{"compound": "cubic Cd3Se4Zn", "space_group": "P-43m", "method": "Boltzmann equation in r2SCAN+rVV10", "r2SCAN BTE coherent share of κ_lat at 300 K [%]": 2.62, "max-to-min anisotropy ratio of the phonon thermal conductivity at 300 K from r²SCAN BTE calculations": 1.00, "lattice thermal conductivity along the least conductive direction at 300 K (BTE, r2SCAN) [W/m-K]": 4.99, "r2SCAN Boltzmann-equation mean phonon linewidth relative to frequency at 300 K [%]": 2.53, "lattice thermal conductivity (κ_xx + κ_yy + κ_zz)/3 at 300 K (r2SCAN, BTE) [W/m-K]": 4.99}
{"compound": "orthorhombic AsCdP", "space_group": "I2_12_12_1", "method": "Boltzmann equation in r2SCAN+rVV10", "r2SCAN BTE coherent share of κ_lat at 300 K [%]": 2.00, "max-to-min anisotropy ratio of the phonon thermal conductivity at 300 K from r²SCAN BTE calculations": 1.77, "lattice thermal conductivity along the least conductive direction at 300 K (BTE, r2SCAN) [W/m-K]": 3.47, "r2SCAN Boltzmann-equation mean phonon linewidth relative to frequency at 300 K [%]": 1.50, "average lattice thermal conductivity at 300 K (r2SCAN+rVV10) [W/m-K]": 4.6}
{"compound": "monoclinic CrMn5O8", "space_group": "C2/m", "method": "Boltzmann equation in r2SCAN", "r2SCAN BTE coherent share of κ_lat at 300 K [%]": 3.36, "r2SCAN Boltzmann-equation mean phonon linewidth relative to frequency at 300 K [%]": 1.47}
{"compound": "trigonal AlBiO6Te", "space_group": "P312", "method": "Boltzmann equation in r2SCAN", "r2SCAN BTE coherent share of κ_lat at 300 K [%]": 2.94, "max-to-min anisotropy ratio of the phonon thermal conductivity at 300 K from r²SCAN BTE calculations": 1.37, "lattice thermal conductivity along the least conductive direction at 300 K (BTE, r2SCAN) [W/m-K]": 5.34, "r2SCAN Boltzmann-equation mean phonon linewidth relative to frequency at 300 K [%]": 1.20, "lattice thermal conductivity (κ_xx + κ_yy + κ_zz)/3 at 300 K (r2SCAN, BTE) [W/m-K]": 6.67}
{"compound": "orthorhombic Al4As2O9", "space_group": "Pbam", "method": "Boltzmann equation in r2SCAN", "r2SCAN BTE coherent share of κ_lat at 300 K [%]": 3.11, "max-to-min anisotropy ratio of the phonon thermal conductivity at 300 K from r²SCAN BTE calculations": 1.69, "lowest directional κ_L at 300 K (r2SCAN) [W/m-K]": 12.7, "r2SCAN Boltzmann-equation mean phonon linewidth relative to frequency at 300 K [%]": 0.81, "lattice thermal conductivity (κ_xx + κ_yy + κ_zz)/3 at 300 K (r2SCAN, BTE) [W/m-K]": 16.72}
{"compound": "Lu2ZrO5", "space_group": "Cmcm", "method": "Boltzmann equation in r2SCAN", "r2SCAN BTE coherent share of κ_lat at 300 K [%]": 2.36, "max-to-min anisotropy ratio of the phonon thermal conductivity at 300 K from r²SCAN BTE calculations": 1.60, "lowest directional κ_L at 300 K (r2SCAN) [W/m-K]": 8.70, "r2SCAN Boltzmann-equation mean phonon linewidth relative to frequency at 300 K [%]": 1.69, "lattice thermal conductivity (κ_xx + κ_yy + κ_zz)/3 at 300 K (r2SCAN, BTE) [W/m-K]": 11.79}
{"compound": "orthorhombic CaGa2Te4", "space_group": "Cccm", "method": "Boltzmann equation in r2SCAN+rVV10", "r2SCAN BTE coherent share of κ_lat at 300 K [%]": 6.64, "max-to-min anisotropy ratio of the phonon thermal conductivity at 300 K from r²SCAN BTE calculations": 2.07, "lattice thermal conductivity along the least conductive direction at 300 K (BTE, r2SCAN) [W/m-K]": 1.09, "r2SCAN Boltzmann-equation mean phonon linewidth relative to frequency at 300 K [%]": 2.51, "average lattice thermal conductivity at 300 K (r2SCAN+rVV10) [W/m-K]": 1.48}
{"compound": "forsterite (dimagnesium silicate)", "method": "Boltzmann equation in r2SCAN", "r2SCAN BTE coherent share of κ_lat at 300 K [%]": 4.78, "max-to-min anisotropy ratio of the phonon thermal conductivity at 300 K from r²SCAN BTE calculations": 2.14, "lattice thermal conductivity along the least conductive direction at 300 K (BTE, r2SCAN) [W/m-K]": 6.54, "r2SCAN Boltzmann-equation mean phonon linewidth relative to frequency at 300 K [%]": 1.18}
{"compound": "antiperovskite Ca3SnO", "space_group": "Pm-3m", "method": "Boltzmann equation in r2SCAN", "r2SCAN BTE coherent share of κ_lat at 300 K [%]": 3.77, "max-to-min anisotropy ratio of the phonon thermal conductivity at 300 K from r²SCAN BTE calculations": 1.00, "lattice thermal conductivity along the least conductive direction at 300 K (BTE, r2SCAN) [W/m-K]": 6.97, "r2SCAN Boltzmann-equation mean phonon linewidth relative to frequency at 300 K [%]": 1.46, "directionally averaged lattice contribution to the thermal conductivity at 300 K (DFT, r2SCAN) [W/m-K]": 6.97, "experimental value": "Ca3SnO (Pm-3m): thermal conductivity = 1.7 W/(m K) (polycrystal, doped, 290 K, four-contact measurement)"}
{"compound": "hexagonal AsBBa3O3", "space_group": "P6_3/mmc", "method": "Boltzmann equation in r2SCAN+rVV10", "r2SCAN BTE coherent share of κ_lat at 300 K [%]": 6.83, "max-to-min anisotropy ratio of the phonon thermal conductivity at 300 K from r²SCAN BTE calculations": 1.37, "lattice thermal conductivity along the least conductive direction at 300 K (BTE, r2SCAN) [W/m-K]": 1.53, "r2SCAN Boltzmann-equation mean phonon linewidth relative to frequency at 300 K [%]": 3.15, "average lattice thermal conductivity at 300 K (r2SCAN+rVV10) [W/m-K]": 1.91}
{"compound": "monoclinic cobalt diarsenide", "method": "Boltzmann equation in r2SCAN+rVV10", "r2SCAN BTE coherent share of κ_lat at 300 K [%]": 0.54, "max-to-min anisotropy ratio of the phonon thermal conductivity at 300 K from r²SCAN BTE calculations": 1.45, "lattice thermal conductivity along the least conductive direction at 300 K (BTE, r2SCAN) [W/m-K]": 22.97, "r2SCAN Boltzmann-equation mean phonon linewidth relative to frequency at 300 K [%]": 0.27, "lattice thermal conductivity (κ_xx + κ_yy + κ_zz)/3 at 300 K (r2SCAN, BTE) [W/m-K]": 29.74, "experimental value": "thermal conductivity = 11.7 W/(m K) (polycrystal, 300 K, total thermal conductivity)"}
{"compound": "trigonal In2Mg2Se5", "space_group": "P-3m1", "method": "Boltzmann equation in r2SCAN+rVV10", "r2SCAN BTE coherent share of κ_lat at 300 K [%]": 4.00, "lattice thermal conductivity along the least conductive direction at 300 K (BTE, r2SCAN) [W/m-K]": 0.93, "r2SCAN Boltzmann-equation mean phonon linewidth relative to frequency at 300 K [%]": 3.50}
{"compound": "CuPt-ordered GaInP2", "space_group": "R3m", "method": "Boltzmann equation in r2SCAN", "r2SCAN BTE coherent share of κ_lat at 300 K [%]": 0.19, "max-to-min anisotropy ratio of the phonon thermal conductivity at 300 K from r²SCAN BTE calculations": 1.08, "lattice thermal conductivity along the least conductive direction at 300 K (BTE, r2SCAN) [W/m-K]": 42.45, "r2SCAN Boltzmann-equation mean phonon linewidth relative to frequency at 300 K [%]": 0.49, "directionally averaged lattice contribution to the thermal conductivity at 300 K (DFT, r2SCAN) [W/m-K]": 44.6}
{"compound": "ThTi2O6", "space_group": "C2/m", "method": "Boltzmann equation in r2SCAN", "r2SCAN BTE coherent share of κ_lat at 300 K [%]": 13.84, "max-to-min anisotropy ratio of the phonon thermal conductivity at 300 K from r²SCAN BTE calculations": 1.79, "lattice thermal conductivity along the least conductive direction at 300 K (BTE, r2SCAN) [W/m-K]": 2.95, "r2SCAN Boltzmann-equation mean phonon linewidth relative to frequency at 300 K [%]": 6.19, "directionally averaged lattice contribution to the thermal conductivity at 300 K (DFT, r2SCAN) [W/m-K]": 3.99}
{"compound": "tetragonal Cd4MgO5", "space_group": "I-4", "method": "Boltzmann equation in r2SCAN", "r2SCAN BTE coherent share of κ_lat at 300 K [%]": 1.93, "max-to-min anisotropy ratio of the phonon thermal conductivity at 300 K from r²SCAN BTE calculations": 1.26, "lattice thermal conductivity along the least conductive direction at 300 K (BTE, r2SCAN) [W/m-K]": 6.60, "mean fractional phonon linewidth ⟨Γ/ω⟩ at T = 300 K from r²SCAN [%]": 1.3, "lattice thermal conductivity (κ_xx + κ_yy + κ_zz)/3 at 300 K (r2SCAN, BTE) [W/m-K]": 7.75}
{"compound": "trigonal Ge2O6Zr", "space_group": "P-31m", "method": "Boltzmann equation in r2SCAN", "r2SCAN BTE coherent share of κ_lat at 300 K [%]": 2.55, "max-to-min anisotropy ratio of the phonon thermal conductivity at 300 K from r²SCAN BTE calculations": 1.11, "lattice thermal conductivity along the least conductive direction at 300 K (BTE, r2SCAN) [W/m-K]": 15.95, "mean fractional phonon linewidth ⟨Γ/ω⟩ at T = 300 K from r²SCAN [%]": 1.2, "lattice thermal conductivity (κ_xx + κ_yy + κ_zz)/3 at 300 K (r2SCAN, BTE) [W/m-K]": 17.16}